First-principles data

rhombohedral Cd4HgSTe4 (R3m) by BLYP+D3(BJ) (remark: doubtful: the gap is so narrow that the bands may be crossed or inverted) -> calculated Eg (direct) 0.034 eV
tetragonal HfFeNiSi2 (I-4m2) by LDA -> mean density of states in a window of roughly ±0.2 eV centred on EF 0.597 states/eV per atom
tetragonal Sc2Zr2FeRuCo2 (I4mm), under biaxial strain of -1.2% in the (001) plane by PET-OMat-S (machine-learned potential) -> average volume per atom 15.9 Å3/atom
trigonal NaLuTe2 (P-3m1) by PBEsol -> calculated Eg 1.05 eV
GeP (R3m) by r2SCAN+rVV10 -> average volume per atom 21.9 Å3/atom; vs expt.: GeP (C2/m): volume 20.75 Å³/atom (90 K, diffraction)
rhombohedral Sb6GaP4As3 (R3m), constrained to the In6GaP4As3 lattice by SevenNet-l3i5 (machine-learned potential) -> lowest ω_opt(Γ) (< 0 if imaginary) -60.28 cm⁻¹
trigonal AuSnSb (P3m1) by SevenNet-l3i5 (machine-learned potential) (remark: without LO-TO splitting) -> maximum zone-center phonon frequency (no LO-TO splitting) 99 cm⁻¹
AgAl7 (P4/mmm) by PBEsol -> lowest ω_opt(Γ) (< 0 if imaginary) 72.40 cm⁻¹
RbK3Na2P2 (P3m1) by MACE-MPA-0 (machine-learned potential) -> elastic stiffness c44 11.27 GPa, ν_VRH 0.226, polycrystalline P-wave velocity 3.843 km s⁻¹, vt (polycrystal) 2.287 km s⁻¹, elastic Debye temperature θD 239.3 K
HgZn5S6 (P3m1) by r²SCAN -> lowest ω_opt(Γ) (< 0 if imaginary) 24.08 cm⁻¹, direction-averaged lattice contribution to the thermal conductivity at room temperature 3.261 W m⁻¹ K⁻¹, κL (⊥ c, 300 K) 4.533 W m⁻¹ K⁻¹, average κL at room temperature (isotopically pure) 3.407 W m⁻¹ K⁻¹
trigonal BaIr2O6 (P-31m) by LDA -> formation energy -1.61 eV atom⁻¹
Na3In3SeS5 (P31m), at 1 GPa by r²SCAN -> lowest ω_opt(Γ) (< 0 if imaginary) 85.16 cm⁻¹
Mg2HgZnTe4 (Pmm2) by PBEsol -> average volume per atom 32.2 Å3/atom
orthorhombic AuSn (Cmcm) by MACE-MPA-0 (machine-learned potential) (remark: doubtful: it relaxed to a cell whose proportions differ from the given one's by over 8%) -> formation energy -0.17 eV atom⁻¹; vs expt.: AuSn (P63/mmc): formation enthalpy -30.5 kJ/mol (at 273 K, by metal solution calorimetry)
Mg3CdO4 (Cmmm), at 15 GPa by r2SCAN+rVV10 -> average volume per atom 9.5 Å3/atom
hexagonal SnZnSeTe (P63mc) by rVV10 -> elastic stiffness c13 11.88 GPa, elastic stiffness c33 36.24 GPa, elastic stiffness c44 5.10 GPa, ν_VRH 0.311